{"compound": "CaNiSi2", "space_group": "R-3m", "method": "HISS", "Debye temperature from elastic wave velocities [K]": 490.0}
{"compound": "Co3CuTaW", "space_group": "R3m", "method": "LDA", "ΔE_f [eV per atom]": -0.1}
{"compound": "AlBiCl6", "space_group": "R-3", "method": "SevenNet-0 (machine-learned potential)", "Hill shear modulus [GPa]": 15.68, "modulus of elasticity (Hill average) [GPa]": 37.31, "elastic modulus C11 [GPa]": 36.51, "elastic modulus C12 [GPa]": 2.61, "elastic modulus C13 [GPa]": 15.38, "elastic modulus C33 [GPa]": 49.23}
{"compound": "C5Nb2Si3", "space_group": "I-4m2", "system": "biaxially strained by -3.6% in the (001) plane", "method": "GGA-PBEsol", "DOS near E_F (about ±0.2 eV) [states/eV per atom]": 0.285, "ΔE vs. the undeformed cell [meV atom⁻¹]": 33.81, "average in-plane stress (tensile positive) [GPa]": -13.27}
{"compound": "W2MoSe6", "space_group": "P-6m2", "system": "-1.5% biaxial strain in the (0001) plane", "method": "HSE06+D3", "out-of-plane strain ε_⊥ for the (0001) orientation [%]": 0.524}
{"compound": "Co3Fe4Pd", "space_group": "I4/mmm", "method": "BEEF-vdW", "magnetization M [Bohr magnetons per atom]": 2.0}
{"compound": "Al4AuGe2Sc2", "space_group": "I4/mmm", "method": "PET-OMat-S (machine-learned potential)", "elastic modulus C44 [GPa]": 15.85, "polycrystalline Poisson's ratio ν (Hill average)": 0.392, "longitudinal wave velocity of the polycrystalline aggregate [km/s]": 4.454, "transverse wave speed c_T in a polycrystalline solid [km/s]": 1.875, "Debye temperature from elastic wave velocities [K]": 238.3}
{"compound": "AgC6F5", "space_group": "Cmcm", "system": "shear strain of +3.38% between the [001] and [100] directions", "method": "HSE06+D3", "calculated E_g^dir [eV]": 4.687, "directional harmonic mean hole mass ⟨1/m_h*⟩⁻¹ [m₀]": 1.025, "ΔE vs. the undeformed cell [meV atom⁻¹]": 0.206, "shear stress σ_s [GPa]": 0.115}
{"compound": "Sc2SeTe2", "space_group": "R-3m", "system": "biaxially strained by +0.8% in the (0001) plane", "method": "HSE", "calculated bandgap energy [eV]": 1.0}
{"compound": "BaO8TiV2", "space_group": "P-3m1", "method": "TASK", "remark": "doubtful", "directional harmonic mean hole mass ⟨1/m_h*⟩⁻¹ [m₀]": 2.237}
{"compound": "YRu3AlSn", "space_group": "P63/mmc", "method": "r²SCAN", "DOS near E_F (about ±0.4 eV) [states/eV per atom]": 1.046, "energy relative to the P-6m2 ordering [meV atom⁻¹]": 21.77}
{"compound": "Ge3N8Si3", "space_group": "C2", "system": "in the unit cell of Sn3Si3N8", "method": "TASK", "electron band mass [m₀]": 0.28}
{"compound": "CdF6Mo", "space_group": "R-3", "system": "biaxially strained by -0.8% in the (0001) plane", "method": "PBEsol0", "magnetization M [Bohr magnetons per atom]": 0.2}
{"compound": "AlHfKO6Ti", "space_group": "F-43m", "method": "GGA-PBEsol", "remark": "without LO-TO splitting", "top zone-centre optical mode [cm^-1]": 880}
{"compound": "C2NbTa", "space_group": "P-6m2", "system": "pressure: 5 GPa", "method": "mBEEF", "V/N [A^3/atom]": 11}
{"compound": "AuBa2BrO2", "space_group": "R-3m", "method": "SevenNet-0 (machine-learned potential)", "Hill shear modulus [GPa]": 11.14, "modulus of elasticity (Hill average) [GPa]": 30.82, "elastic modulus C11 [GPa]": 70.99, "elastic modulus C12 [GPa]": 36.26, "elastic modulus C13 [GPa]": 29.11, "elastic modulus C33 [GPa]": 67.31}
{"compound": "Y2ScInN4", "space_group": "C2/m", "method": "GGA-PBEsol", "bulk modulus B_0 [GPa]": 179}
{"compound": "BaLa2O4", "space_group": "Fd-3m", "method": "HSE06+BSE", "589 nm refractive index with excitonic contributions included": 2.030}
{"compound": "Mg8SeTe7", "space_group": "Pmm2", "system": "uniaxial strain ∥ [010]: +3%", "method": "LDA", "electron band mass [m₀]": 0.16}
{"compound": "NiRuSi3V", "space_group": "R3m", "method": "PET-OMat-S (machine-learned potential)", "bulk modulus B_0 [GPa]": 171}
{"compound": "PdTa5", "space_group": "C2/m", "method": "HISS", "V/N [A^3/atom]": 17}
{"compound": "PrRbS2", "space_group": "R-3m", "system": "biaxially strained by -0.75% in the (0001) plane", "method": "GGA-PBEsol", "V/N [A^3/atom]": 28, "measured": "unstrained PrRbS2 (R-3m): volume 29.44 Å³/atom (293 K, diffraction)"}
{"compound": "AsGeZr3", "space_group": "Cmcm", "method": "r²SCAN", "bulk modulus B_0 [GPa]": 115}
{"compound": "Cd2HgSnTe4", "space_group": "P1", "method": "HSE", "calculated E_g^dir [eV]": 1.395, "directional harmonic mean hole mass ⟨1/m_h*⟩⁻¹ [m₀]": 0.384}